Calculations on γ-trilithium vanadate (+1.5% uniaxial strain along [001]) with r²SCAN yield an elastic strain energy of 0.449 meV per atom and a uniaxial stress (tension positive) of 1.091 GPa.

With PBEsol, we obtain for RuCu3 in P4/mmm an atomic volume of 12.0 A^3/atom.

With SevenNet-0+D3(BJ) (machine-learned potential), we obtain for tantalum(III) nitride in I4_1md (-1% biaxial strain in the (001) plane) an elastic strain energy of 4.655 meV per atom and a mean in-plane stress (negative in compression) of -6.999 GPa.

Calculations on Ba2ZrSnO6 in P4/mmm with PBE yield an enthalpy of formation of -2.74 eV atom⁻¹.

Calculations on ordered Si0.5Ge0.5 in Pmm2 with GFN1-xTB (tight binding) yield a polycrystalline transverse sound velocity of 3.317 km s⁻¹ and an elastic Debye temperature θ_D of 386.4 K.

With MACE-MPA-0 (machine-learned potential), we obtain for chalcopyrite magnesium silicon diphosphide in I-42d (-1.6% uniaxial strain along [001]) an elastic strain energy of 0.592 meV per atom and a uniaxial stress (tension positive) of -0.540 GPa.

With LDA, we obtain for TaOs2Al in Fm-3m an atomic volume of 14.5 A^3/atom.

With PET-OMat-S+D3(BJ) (machine-learned potential), we obtain for ordered AlTe0.25Se0.5S0.25 in R3m a min. optical phonon freq. at Γ (imag. as negative) of 22.31 cm^-1.

Calculations on ordered Hg0.5Zn0.5S in Cm (-3% uniaxial strain along [010]) with PBEsol yield an atomic volume of 21.9 A^3/atom.

With PET-OMat-S (machine-learned potential), we obtain for KGdRu2S6 in P4/mmm an atomic volume of 20.1 A^3/atom.

Calculations on cubic Laves phase HfZn2 with vdW-DF-cx yield an atomic volume of 15.7 A^3/atom. Measurements on it find a volume of 16.34 Å³/atom (diffraction).

Calculations on LaYS3 in P3m1 (+3.6% uniaxial strain along [0001]) with HSE06 yield a calculated E_g^dir of 3.205 eV. As measured, unstrained LaYS3 (P21/m) has a band gap of 2.0 eV (at an unstated temperature).

With r²SCAN, we obtain for lanthanum tetraboride in P4/mbm an atomic volume of 11.2 A^3/atom. Measurements on it find a volume of 11.21 Å³/atom (diffraction).

With vdW-DF-cx, we obtain for TaWN2 in Amm2 a density of states within about 0.4 eV of the Fermi energy of 0.374 states/eV per atom.

Calculations on NaBiTi2O6 in R3 with MACE-MPA-0 (machine-learned potential) yield an atomic volume of 12.1 A^3/atom.

Calculations on SnMgGe2N4 in Cm with PBE0@PBE yield a calculated VBM–CBM gap of 2.25 eV.